Calculated properties

1. La2AuIn2 (space group C2/m, #12): DFT-r2SCAN (remark: metallic, and in good metals electrons carry most of the heat) K/G 2.31, speed of longitudinal sound waves 3.41 km s⁻¹, transverse speed of sound 1.79 km s⁻¹, average sound speed v_avg 2.00 km s⁻¹, Debye temperature θD 195 K, minimum lattice thermal conductivity 0.42 W m⁻¹ K⁻¹
2. RbCaPSe4 (space group P21/m, #11): DFT-HSE06 calculated smallest direct gap 2.62 eV, calculated band gap including spin-orbit coupling 2.50 eV
3. Sc3Cu4Ga4 (space group Immm): DFT-r2SCAN color coordinate L* 78, color coordinate a* 0.00, CIELAB b* (+ yellow, − blue) 3, C* 3
4. P4ON6 (space group Pc): r2SCAN+SOC hole-band spin splitting 1 meV, conduction-band spin splitting 1 meV
5. chalcopyrite In0.5Ga0.5P: GW (G₀W₀@r2SCAN) calculated band gap 2.01 eV [expt.: In0.5Ga0.5P (phase not stated): band gap = 1.83 eV (p-type layer in tandem cell)]
6. Na2RhH2F8 (space group C2/m, #12): DFT-r2SCAN mean atoms-in-molecules (AIM) charge on Na 0.92 e, mean atoms-in-molecules (AIM) charge on Rh 2.03 e, mean atoms-in-molecules (AIM) charge on H 0.76 e, mean atoms-in-molecules (AIM) charge on F -0.67 e
7. La2Ag2Zn15 (space group R-3m): DFT-r2SCAN resistivity–mean free path product along the worst axis 20.9 ×10⁻¹⁶ Ω m²
8. graftonite-type ferrous phosphate: r2SCAN+U calculated smallest direct gap 3.11 eV
9. HfAu2Zn8 (space group Immm): DFT-r2SCAN elastic stiffness C11 179 GPa, elastic stiffness C12 45.7 GPa, elastic stiffness C13 86.1 GPa, elastic stiffness C22 140 GPa, elastic stiffness C23 70.8 GPa, elastic stiffness C33 144 GPa
10. La2MgRh4P3 (space group P-4m2, #115): DFT-r2SCAN g(EF) 0.43 per eV per atom
11. Mg2Ag2Zn3 (space group C2/m, #12): DFT-r2SCAN reflectivity at 450 nm 70 %, reflectivity at 550 nm 70 %, reflectivity at 633 nm 74 %, reflectivity at 650 nm 74 %
12. PdAsS (space group Pmn21, #31): DFT-r2SCAN V/N 18.5 Å³ per atom [expt.: PdAsS (P213): volume = 17.56 Å³/atom (diffraction)]
13. Ti2VO4 (space group Fdd2, #43): r2SCAN+U modulus of rigidity (G) 85.6 GPa, elastic modulus 221 GPa, negative ratio of transverse to axial strain 0.29, mass per unit volume 4.71 g/cm3, bulk modulus B 171 GPa, A^U 0.39
14. TiCoIrAl (space group F-43m): DFT-r2SCAN reflectivity at 450 nm 52 %, reflectivity at 550 nm 46 %, reflectivity at 633 nm 43 %, reflectivity at 650 nm 44 %
15. SrMgRh (space group P-62m): DFT-r2SCAN mean Bader atomic volume of strontium 19.3 Å3, mean Bader atomic volume of magnesium 9.1 Å3, mean Bader atomic volume of rhodium 41.0 Å3
16. ordered TiSb0.25As0.5P0.25 (space group P-3m1, #164): DFT-r2SCAN nearest-neighbour Ti–P distance 2.46 Å, nearest-neighbour Ti–As distance 2.59 Å, nearest-neighbour Ti–Sb distance 2.78 Å